Computed values

r²SCAN predicts that MoTe₂F (R-3m) has a unit-cell parameter a of 3.583 Å, a length of lattice vector c of 25.03 Å, a crystal density of 6.627 g/cm^3, an average distance from each atom to its closest neighbor of 2.466 Å and a mean shortest distance from Te to any other atom of 2.374 Å. r²SCAN predicts that Ti3Te2Se (R32) has a volume of 19.9 A^3/atom. BLYP gives CdPbAsP (P-4) (2 + 2 superlattice) a calculated VBM–CBM gap of 0.00 eV. GLLB-SC gives Mg₂Zn₂S₂SeTe (Pmm2) (1/1 superlattice) a hole eff. mass (directional harmonic avg.) of 0.642 m_e. PBEsol+DMFT predicts that Pt₄CoNi (P4/nmm) (2/2 superlattice) has a maximum long-time d-shell magnetic moment in the paramagnetic phase of 1.326 μB, a largest instantaneous d-shell moment m_inst of 1.799 μB and a quasiparticle mass enhancement of 2.087. r²SCAN predicts that Hf₄Os₂Al₃In₃ (P-6m2) (1/1 superlattice) has a crystal density of 11.50 g/cm^3, an average distance from each atom to its closest neighbor of 2.762 Å, a unit-cell parameter a of 5.388 Å, a length of lattice vector c of 8.730 Å, an avg. distance from Al to its 6 NNs of 2.654 Å and an avg. distance from In to its 6 NNs of 2.726 Å. HSE predicts that MgNb₂C (R-3m) has a formation energy of -0.38 eV/atom. GGA-PBEsol predicts that YLuBiO2 (Cmme) (2 + 2 superlattice) has a volume of 19.1 A^3/atom. HSE gives BaAg₂SbAs (I4mm) (1/1 superlattice) a calculated VBM–CBM gap of 0.00 eV. GGA-PBEsol predicts that Cd₂TaN₃ (Cmc2₁) has an electron effective mass m* of 0.55 m_e. r²SCAN gives Ta₄VW (Pmmm) (1/1 superlattice) an avg. distance from W to its 8 NNs of 2.777 Å. In the lab, PdSi (Pnma) shows a = 5.599, b = 3.381, c = 6.133 Å (diffraction, on the paper's own axes) and a density of 7.693 g/cm³ (MnP type, X-ray density). r²SCAN predicts that orthorhombic palladium monosilicide has a unit-cell parameter a of 5.570 Å, a unit-cell parameter b of 3.462 Å, a length of lattice vector c of 6.124 Å, a crystal density of 7.565 g/cm^3, an average distance from each atom to its closest neighbor of 2.435 Å and an avg. distance from Pd to its 10 NNs of 2.666 Å. rev-vdW-DF2 gives NbVTe₄ (P-3m1) (2/2 superlattice) a crystal density of 7.071 g/cm^3, an average distance from each atom to its closest neighbor of 2.751 Å, a unit-cell parameter a of 3.647 Å, a length of lattice vector c of 26.68 Å, an avg. distance from Nb to its 6 NNs of 2.802 Å and an avg. distance from V to its 6 NNs of 2.700 Å. PET-MAD-S 1.6 (machine-learned potential) predicts that Nb₂Al₃Pt₃ (Pmmm) (1/1 superlattice) has a K0 of 188 GPa. HSE predicts that a 2D sheet of Mn₂SSe₂ (bilayer, one layer rotated by 180°, Se directly above Se) has an average DOS within approximately ±0.2 eV of the Fermi level of 0.211 states/eV per atom, a spin polarization ratio near the Fermi energy of 100 % and a maximum atom-resolved spin moment of 4.214 μB. GGA-PBEsol predicts that CrMoB3 (C2/m) (2 + 2 superlattice) has a net spin moment of 0.08 μ_B/atom.